Comparing methods with experiment: volume

C6H16N2O6 (P21): calculated: r2SCAN+rVV10 8 Å³/atom | measured: 8.25 Å³/atom (293 K, diffraction)
KInP2S7 (C2): calculated: DFT-HSE06 26.52 Å³/atom; r2SCAN+rVV10 24.62 Å³/atom; DFT-r2SCAN 25.64 Å³/atom; r2SCAN+D3(BJ) 24.58 Å³/atom; DFT-PBE 27.39 Å³/atom; DFT-PBEsol 24.73 Å³/atom; MACE-MPA-0 (machine-learned potential) 26.48 Å³/atom; DFT (LDA) 23.24 Å³/atom | measured: 24.74 Å³/atom (diffraction)
Nd2CuO4 (I4/mmm): calculated: CHGNet 0.3.0 (machine-learned potential) 13.11 Å³/atom; DFT (LDA) 12.31 Å³/atom; DFT-PBE 13.04 Å³/atom; SevenNet-l3i5 (machine-learned potential) 13.91 Å³/atom; PET-OMat-S (machine-learned potential) 13.9 Å³/atom; DFT-PBEsol 12.73 Å³/atom; MACE-MPA-0 (machine-learned potential) 13.95 Å³/atom; DFT-r2SCAN 13.17 Å³/atom | measured: 13.45 Å³/atom (20 K, diffraction); 13.53 Å³/atom (diffraction)
NaCuAsO4 (P21/c): calculated: DFT-r2SCAN 11.98 Å³/atom; r2SCAN+U 12 Å³/atom | measured: 12.06 Å³/atom (293 K, diffraction)
C4H14F5InN2 (Ibam): calculated: r2SCAN+rVV10 8.31 Å³/atom | measured: 8.58 Å³/atom (150 K, diffraction)
CuZn2(AsO4)2 (P-1): calculated: PET-OMat-S+D3(BJ) (machine-learned potential) 12.23 Å³/atom; MACE-MPA-0 (machine-learned potential) 12.83 Å³/atom; DFT-r2SCAN 11.99 Å³/atom; DFT-HSE06 12.23 Å³/atom; DFT-PBEsol 12.04 Å³/atom; DFT-PBE 12.71 Å³/atom; r2SCAN+U 11.99 Å³/atom | measured: 12.06 Å³/atom (diffraction); 12.04 Å³/atom (diffraction)
ZrI3 (P63/mcm): calculated: r2SCAN+D3 38.29 Å³/atom; r2SCAN+rVV10 37.84 Å³/atom; r2SCAN+D4 39.2 Å³/atom | measured: 37.78 Å³/atom (diffraction)
ZrCo2 (Fd-3m): calculated: DFT (LDA) 12.76 Å³/atom; AM05 13.14 Å³/atom; DFT-r2SCAN 13.33 Å³/atom; DFT-PBE 13.67 Å³/atom; WC 13.15 Å³/atom; MACE-MPA-0 (machine-learned potential) 13.89 Å³/atom; DFT-PBEsol 13.12 Å³/atom; EAM (force field) 13.88 Å³/atom | measured: 13.89 Å³/atom (diffraction)
BaMnGe (P4/nmm): calculated: WC 27.2 Å³/atom; CHGNet 0.3.0 (machine-learned potential) 30.54 Å³/atom; PET-OMat-S (machine-learned potential) 29.87 Å³/atom; DFT-PBEsol 27.07 Å³/atom; r2SCAN+rVV10 26.21 Å³/atom; DFT-PBE 29.58 Å³/atom; DFT-r2SCAN 26.93 Å³/atom | measured: 26.93 Å³/atom (diffraction)
C2H10F7N2Ta (C2/c): calculated: r2SCAN+rVV10 9.13 Å³/atom | measured: 9.46 Å³/atom (100 K, diffraction)
C4H10INO (P21/c): calculated: r2SCAN+rVV10 9.86 Å³/atom | measured: 10.38 Å³/atom (294 K, diffraction)
BaIrIn4 (Pmma): calculated: rev-vdW-DF2 25.47 Å³/atom; DFT-r2SCAN 25.63 Å³/atom; PET-OMat-S (machine-learned potential) 26.18 Å³/atom; DFT-PBEsol 24.72 Å³/atom; HISS 25.15 Å³/atom; DFT-HSE06 25.44 Å³/atom | measured: 25.03 Å³/atom (273 K, diffraction)
Mg3Rh (P63cm): calculated: DFT-r2SCAN 18.44 Å³/atom | measured: 18.62 Å³/atom (diffraction)
GaC4N2H4I3 (P-1): calculated: r2SCAN+D4 19.64 Å³/atom; PET-MAD-S 1.6+D3(BJ) (machine-learned potential) 19.36 Å³/atom; r2SCAN+D3(BJ) 19.48 Å³/atom; rVV10 19.14 Å³/atom; DFT (LDA) 17.91 Å³/atom; r2SCAN+rVV10 19.14 Å³/atom | measured: 19.56 Å³/atom (123 K, diffraction)
C4H4O2 (P-1): calculated: rVV10 9.791 Å³/atom; r2SCAN+D3(BJ) 9.751 Å³/atom; HSE06+D3 10.18 Å³/atom; r2SCAN+rVV10 9.58 Å³/atom | measured: 10.66 Å³/atom (190 K, diffraction); 10.39 Å³/atom (118 K, diffraction); 9.67 Å³/atom (298 K, diffraction); 10.77 Å³/atom (226 K, diffraction)
alpha-quartz-type FePO4: calculated: DFT-PBE 15.06 Å³/atom; DFT-HSE06 14.6 Å³/atom | measured: 13.73 Å³/atom (diffraction); 13.94 Å³/atom (diffraction)